DFT-r2SCAN predicts that I2O5 (P21/c) (-1.5% biaxial strain in the (010) plane) has a direction-averaged hole mass mh (harmonic mean) of 1.896 mₑ, a strain energy Es of 1.226 meV per atom and a mean in-plane stress σ∥ (positive = tensile) of -0.828 GPa. HSE06+D4 predicts that Cu2ThN2 (P-3) (at 6 GPa) has a calculated band gap of 1.98 eV. PBE+D3(BJ) gives GaInSb2 (P3m1) a cell volume per atom of 31.7 Å^3/atom. GFN1-xTB (tight binding) predicts that TiO2 (P6222) (-1.5% biaxial strain in the (11-20) plane) has a calculated minimum direct energy gap of 3.236 eV. Experiment gives unstrained TiO2 (anatase, I41/amd) a smallest direct gap of 3.5 eV. PBE+U predicts that Ba2SrVO5 (I4/mcm) has a maximum site-projected spin moment of 0.950 μB. DFT-PBE gives B1 LiCl a calculated band gap of 6.55 eV. Experimentally, it has a band gap of 9.5 eV (NaCl structure, approximate value). DFT-PBE predicts that In3AlO6 (R3) has an E_f of -1.85 eV atom⁻¹. DFT-PBEsol predicts that Ni3Al5 (P4/mmm) (+2% biaxial strain in the (001) plane) has a lattice strain Δd/d0 of the (001) planes of -3.344 %. MACE-MPA-0 (machine-learned potential) gives cubic SrF2 (+2.4% equibiaxial strain in (110)) a cell volume per atom of 17.5 Å^3/atom. As measured, unstrained SrF2 (Fm-3m) has a volume of 16.26 Å³/atom (diffraction). DFT-r2SCAN predicts that HfTiZr2O8 (I-42m, no. 121) (+1.5% equibiaxial strain in (001)) has a static dielectric constant κ of 38.9. DFT-PBE predicts that SiGe (P3m1, no. 156) (+1.2% axial strain in the [11-20] direction) has a strain energy Es of 1.365 meV per atom and an applied uniaxial stress (σ > 0 for tension) of 1.642 GPa. DFT-PBEsol gives K2TaNbO6 (Pm) (-2.25% biaxial strain in the (001) plane, other dimensions held) a lowest zone-centre optic mode frequency (negative when imaginary) of 52.46 1/cm. DFT (LDA) gives In2GaAs3 (P6_3mc, no. 186) a cell volume per atom of 25.8 Å^3/atom. DFT (LDA) gives HfTiO4 (P2/c) a calculated band gap of 3.03 eV. Experimentally, HfTiO4 (orthorhombic, Pbcn) has an optical gap of 3.42 eV (film, annealed, indirect allowed transition, XPS Hf:Ti 0.38:0.62, optical absorption). DFT-PBE gives HfNb4N5 (I4/mmm, no. 139) (at a pressure of 6 GPa) a (V − V0)/V0 of -1.978 %. DFT (LDA) gives Fe2CoNi (Fm-3m, no. 225) (at a pressure of 6 GPa) a D(E) averaged from about 0.2 eV below to about 0.2 eV above EF of 1.548 states/eV per atom, a degree of spin polarisation around EF of -76.15 % and a maximum site-projected spin moment of 2.472 μB. PET-MAD-S 1.6 (machine-learned potential) gives CdAl (R-3m, no. 166) (remark: doubtful: it relaxed to a cell whose proportions differ from the given one's by over 8%; without LO-TO splitting) a highest optical phonon frequency at Γ of 234 1/cm. DFT-PBEsol predicts that Sc2S2Se (I-4m2, no. 119) has a calculated band gap of 0.33 eV. DFT-PBE predicts that BaAl2HfO6 (P4/mmm, no. 123) (at a pressure of 2.5 GPa) has a cell volume per atom of 10.6 Å^3/atom. DFT-PBEsol gives In2AlGaO6 (R3, no. 146) (ε_biax = +2.4% in the (0001) plane, all other strains zero) a strain energy Es of 18.65 meV per atom and a mean in-plane stress σ∥ (positive = tensile) of 10.86 GPa. WC gives W2MoGe3Si3 (I4mm, no. 107) (+2% equibiaxial strain in (001)) (remark: doubtful: the average over energy may be far from the value at the Fermi level itself, and can even change the other way) a D(E) averaged from about 0.2 eV below to about 0.2 eV above EF of 0.155 states/eV per atom. PET-OMAD-S (machine-learned potential) predicts that CsKCl2 (R-3m, no. 166) (at a pressure of 2 GPa) has a cell volume per atom of 31.9 Å^3/atom. PBEsol+D3 gives In2PAs (Ama2, no. 40) (remark: doubtful: it includes the strain energy of another functional's geometry) a relative energy E_rel (reference: I-42d ordering) of 2.382 meV per atom. AM05 gives YPaO4 (I4_1/amd, no. 141) a direction-averaged hole mass mh (harmonic mean) of 1.107 mₑ.